{"compound": "reidite (ZrSiO4)", "experiment": "ZrSiO4 (body-centred tetragonal, I41/amd): band gap 6.5 eV (approximate experimental value)", "method": "PBE0@PBE", "computed bandgap energy [eV]": 7.05}
{"compound": "ordered Hf0.5Zr0.5GeO4", "space_group": "I-4, No. 82", "system": "biaxially strained by +1.5% in the (001) plane", "method": "HSE06@PBE", "computed bandgap energy [eV]": 5.85}
{"compound": "Mn2AlB2 MAB phase", "space_group": "Cmmm", "system": "spins alternating (001) planes", "experiment": "Mn2AlB2 (Cmmm): band gap 0 eV (metallic, no gap)", "method": "LDA", "computed bandgap energy [eV]": 0.00}
{"compound": "Au8S", "space_group": "F-43m", "system": "at 6 GPa", "method": "PBEsol", "computed bandgap energy [eV]": 0.00}
{"compound": "CaCu5", "space_group": "P6/mmm", "system": "on the lattice of CaZn5", "method": "PBEsol", "computed bandgap energy [eV]": 0.00}
{"compound": "Ni3In2Bi2", "space_group": "C2/m, No. 12", "system": "biaxially strained by +4.5% in the (100) plane", "method": "PBEsol", "computed bandgap energy [eV]": 0.00}
{"compound": "GaAlN2", "space_group": "P3m1", "system": "P3m1 order with 12% unlike pairs", "method": "HSE06@PBE", "computed bandgap energy [eV]": 3.78}
{"compound": "AgAl", "space_group": "R-3m, No. 166", "system": "ε_[0001] = +2.4%, uniaxial", "method": "PW91", "computed bandgap energy [eV]": 0.00}
{"compound": "W2CoNi", "space_group": "Pmmm, No. 47", "system": "biaxially strained by +2.25% in the (001) plane", "method": "PW91", "computed bandgap energy [eV]": 0.00}
{"compound": "Mg2Cd4Se3Te3", "space_group": "P3m1", "system": "at 6 GPa", "method": "PBEsol", "computed bandgap energy [eV]": 0.62}
{"compound": "WMoN2", "space_group": "P-3m1", "system": "+2.25% shear strain between [1-100] and [0001]", "method": "PBEsol", "computed bandgap energy [eV]": 0.00}
{"compound": "BaSnS2", "space_group": "P2_1/c, No. 14", "system": "ε_[010] = +1%, uniaxial", "experiment": "unstrained BaSnS2 (monoclinic, P21/c): band gap 2.4 eV", "method": "HSE06@PBE", "computed bandgap energy [eV]": 2.24}